Simulation summary

formula & space group & theory & result & measured \\
\hline
RbFeMo2O8 & P-3m1 & rVV10 & lattice constant a 5.751 Å; lattice constant c 7.359 Å & a = 5.69, c = 7.48 Å \\
chalcopyrite As₂CdSi & I4̄2d, tetragonal & HSEsol & calculated least direct gap 1.54 eV & band gap = 1.55 eV (chalcopyrite, 298 K, direct) \\
LaOBr & P4/nmm & vdW-DF-cx & volume 20.8 Å³ per atom & volume = 21.31 Å³/atom (diffraction) \\
layered LiO₂V & R3̄m, rhombohedral & BEEF-vdW & formation energy -2.27 eV per atom & - \\
B2 ClTl & - & revPBE & elastic constant C33 33.9 GPa; elastic constant C44 2.0 GPa; elastic constant C66 2.0 GPa & C44 = 7.69 GPa (cubic, single crystal, 298 K) \\
AuEr & Pm3̄m, cubic & PBE & lattice constant a 3.567 Å & a = 3.527 Å (diffraction) \\
antifluorite Li2S & Fm-3m & HSE06 & lattice constant a 5.684 Å & a = 5.71 Å (fluorite, X-ray diffraction) \\
cubic BAs & F-43m & BEEF-vdW & lattice constant a 4.824 Å & a = 4.78 Å (zincblende, 298 K) \\
alpha-SnS & Pnma & PBEsol & volume 23.4 Å³ per atom & volume = 24.31 Å³/atom (diffraction) \\
rock-salt TaC & Fm-3m & revPBE & lattice constant a 4.490 Å & a = 4.455 Å (B1 (NaCl), MC_x) \\
HI₃O₉Sr & P2₁/c, monoclinic & HSE06+D3 & calculated band gap 4.64 eV & - \\
cubic Laves phase HfZn₂ & - & r2SCAN0 & spin moment of Hf 0.70 μB & - \\